compound & symmetry & case & theory & atomic volume [Å^3/atom] & experiment \\
\hline
rhombohedral Mg$_{3}$CdSTe$_{3}$ & R3m & - & rev-vdW-DF2 & 31.9 & - \\
monoclinic AgAsO$_{3}$ & C2/m & - & GGA-PBEsol & 12.2 & AgAsO3 (Pca21): volume 13.57 Å³/atom (diffraction) \\
hexagonal barium calcium arsenide (BaCaAs$_{2}$) & P-6m2 & - & DFT-LDA & 29.6 & - \\
tetragonal intermetallic VPd$_{2}$Zn & P4/mmm & - & mBEEF & 13.9 & - \\
tetragonal AgInGa$_{4}$S$_{4}$Se$_{4}$ & P-42m & - & optB88-vdW & 24.3 & - \\
Ir7Sn & Fm-3m & - & GGA-PBEsol & 14.6 & - \\
K2HSI & P21/m & - & DFT-LDA & 28.0 & - \\
ordered Fe3Al0.5Ga0.5Si2 & I4/mmm, #139 & +1.5% [001] uniaxial strain & r²SCAN & 10.7 & - \\
CaMg2P2 & P-3m1 & - & r²SCAN & 21.5 & - \\
MgScRh4 & F-43m & - & PET-OMAD-S (machine-learned potential) & 15.7 & - \\
CuAu-ordered AgInSe$_{2}$ & - & - & r²SCAN & 28.0 & AgInSe2 (I-42d): volume 27.00 Å³/atom (diffraction) \\
rhombohedral magnesium scandium oxide (Mg$_{3}$Sc$_{2}$O$_{6}$) & R3m & - & MACE-MPA-0+D3(BJ) (machine-learned potential) & 12.2 & - \\